We ran rev-vdW-DF2 on SnBi4Te7 [P-3m1] and found that its unit-cell edge length a is 4.439 Å and its lattice parameter c is 24.13 Å. When it is measured, a = 4.4, c = 23.981 Å (powder, X-ray diffraction).

We ran PBE on Ge substituting for P (4-fold site) in InBP2 [R3m] (1 in 14) and found that its unit-cell edge length a is 3.643 Å, its lattice parameter c is 19.24 Å, its mean shortest interatomic distance from the doping site is 2.044 Å and its ΔV/V (per-atom volumes) is -0.482 %.